crystal; symmetry; system; theory; computed band gap [eV]; expt.
elpasolite dipotassium sodium hexafluoroaluminate; -; -; PBE+D3(BJ); 7.2; -
Mo3 Se2 Te6 W1; #156; -0.75% [0001] uniaxial strain; HSE06@PBE; 0.7; -
Bi2 Hf1 Mg1 O6; #146; -; r2SCAN meta-GGA; 3.5; -
Nb2 Pd3 Se8; #55; -; DFT (PBE); 0.5; -
Co2 O6 Sr1 Zr1; #123; 3 GPa; DFT (PBEsol); 0.0; -
Pb1 S3 Ti1; #160; uniaxially strained by +3% along [112̄0], zero transverse strain; DFT-LDA; 0.0; -
TaW5N6; Cm; -; r2SCAN meta-GGA; 0.0; -
Ag3 Li1 O2; #72; +1.5% equibiaxial strain in (001); PBE+D3(BJ); 0.7; -
Mg5ZnO6; P31m; +2% biaxial strain in the (10-10) plane; r2SCAN meta-GGA; 3.6; -
Cl6 In1 K3; #225; -; DFT (PBEsol); 3.6; -
Sn3GeTe3Se; R3m; -3% biaxial strain in the (0001) plane, other dimensions held; DFT-LDA; 0.0; -
La3AlO6; Amm2; -; DFT (PBE); 3.1; -
CuAu-type GaInP₂; -; (001) biaxial strain, ε_∥ = +2.4%, ε_⊥ = 0; DFT (PBE); 0.8; "unstrained GaInP2 (phase not stated): band gap = 1.86 eV (lattice-matched to GaAs; varies with ordering)"
B1 Hf4 Mo2 N1; #164; 16 GPa; DFT (PBE); 0.0; -
Ge1 Se2 Sn1; #166; +1.2% [112̄0] uniaxial strain; DFT (PBE); 0.0; -
As4 Ga1 In4 P1; #160; -1.2% [0001] uniaxial strain; DFT (PBEsol); 0.0; -
2H-tungsten ditelluride; -; -; HSE06 hybrid DFT; 1.2; WTe2 (1T', 6-layer polytype): band gap = 0.06 eV (quantum spin Hall monolayer on bilayer graphene/6H-SiC, ARPES)
YAl4GaN6; P3m1; -; GW (G0W0@PBE); 3.6; -
Hf1 S1 Se1; #156; -4.5% [0001] uniaxial strain; GW (G0W0@PBE); 1.1; -
Al1 Ga1 In1 N3; #156; -; HSE06@PBE; 1.6; -
Cu2CoSnSe4; Fmm2; at 4.5 GPa; r2SCAN meta-GGA; 0.0; -
B6 Cr2 Y1; #71; -; MS2; 0.0; -
Br1 Cl1 Rb2; #123; -; GW (G0W0@PBE); 6.4; -
Mo1 S2 Se2 W1; #160; 3 GPa; GW (G0W0@PBEsol); 0.8; Mo1 S2 Se2 W1 (alloy, P63/mmc): optical gap = 1.74 eV (nanostructure, UV-Vis absorbance)